(112̄0) ordered ZnS₀.₅Te₀.₅ surface (R3m, rhombohedral), 4.0 Å slab; PBE; theoretical smallest direct gap: 2.697 eV
GaPO4 (I-4), (100) surface, 4.9 Å film; PBE0@PBE; theoretical smallest direct gap: 5.722 eV [observed: bulk GaPO4 (P3121): band gap 7.1 eV]
SrCaOsH6 (F-43m), (110) surface, 5.2 Å film; HSE06@PBE; theoretical smallest direct gap: 3.158 eV
(010) AlIn₅As₆ surface (Cm, monoclinic), 19.1 Å slab; RPBE; theoretical smallest direct gap: 0.660 eV
2H-WSSe (P63mc), sheet, 2 layers; LDA; theoretical smallest direct gap: 1.110 eV [observed: WSSe (alloy, P63/mmc): optical gap 1.77 eV (1 layer, micro-photoluminescence peak)]
(010) ordered Hf₀.₅Zr₀.₅O₂ surface (Pc, monoclinic), 5.0 Å slab; SCAN; theoretical smallest direct gap: 3.959 eV
ordered Hf₀.₈Zr₀.₂Se₂ (C2/m, monoclinic); LDA; theoretical smallest direct gap: 0.670 eV
MgZn3S2Se2 (P3m1), (11-20) surface, 10.0 Å film; PBEsol+D3; theoretical smallest direct gap: 2.378 eV
rutile TiO2 (P42/mnm), (100) surface, 11.5 Å film; revPBE; theoretical smallest direct gap: 2.026 eV [observed: bulk TiO2 (rutile, P42/mnm): smallest direct gap 3.2 eV]
(101̄0) 2H-SiC surface, H-passivated thin film, t = 8.0 Å; HSE06@PBE; theoretical smallest direct gap: 4.194 eV [observed: bulk SiC (3C, F-43m): smallest direct gap 5.8 eV (X5v-X1c critical point transition, assigned with band calculation, reflectivity)]
3R-MoSe₂ (R3m, rhombohedral), two-dimensional (2D) nanosheet, number of layers: 1; PBE+D2; theoretical smallest direct gap: 1.512 eV [observed: bulk MoSe2 (2H, P63/mmc): smallest direct gap 1.6 eV]
CdZnS2 (R3m), (11-20) surface, 3.9 Å film; HSE06; theoretical smallest direct gap: 3.485 eV
(110) chalcopyrite CuAlS₂ surface, 9.4 Å slab; HSE06; theoretical smallest direct gap: 2.878 eV [observed: bulk CuAlS2 (chalcopyrite, I-42d): band gap 3.49 eV]
In2NP (P3m1), (11-20) surface, 3.9 Å film; PBE; theoretical smallest direct gap: 1.615 eV
Ga3P3H2 (R3m), sheet, 1 layer; r²SCAN+D3(BJ); theoretical smallest direct gap: 1.711 eV
(101̄0) AlIn₂Ga₃As₆ surface (P31m, trigonal), 12.3 Å slab; RPBE; theoretical smallest direct gap: 1.275 eV
(112̄0) α-LiAlO₂ surface, 8.5 Å slab; HSE06@PBE; theoretical smallest direct gap: 5.176 eV
(110) ordered Mg₀.₅Cd₀.₅Te surface (I4̄2d, tetragonal), 9.1 Å slab; PBEsol; theoretical smallest direct gap: 1.975 eV
löllingite-type RuAs₂; HSE03; theoretical smallest direct gap: 1.286 eV
SnGeSi₄ (Imm2, orthorhombic); HSE06@PBE; theoretical smallest direct gap: 0.839 eV
(112̄0) ZnInAlO₄ surface (R3m, rhombohedral), 4.9 Å slab; HSE03; theoretical smallest direct gap: 2.455 eV
cubic diamond (C), (111) facet, H-passivated thin film, t = 12.3 Å; PBEsol; theoretical smallest direct gap: 2.724 eV [observed: bulk C (diamond, Fd-3m): smallest direct gap 7.3 eV (Γ25'v to Γ15c)]
Mg3P2 (P-3m1), (11-20) surface, 6.2 Å film; vdW-DF-cx; theoretical smallest direct gap: 0.746 eV [observed: bulk Mg3P2 (Ia-3): band gap 1.6 eV (approximate value)]
(110) rock-salt SrSe surface (Fm3̄m, cubic), 15.4 Å slab; HSE06@PBE; theoretical smallest direct gap: 2.753 eV [observed: bulk SrSe (Fm-3m): smallest direct gap 4.47 eV (single crystal, optical spectra)]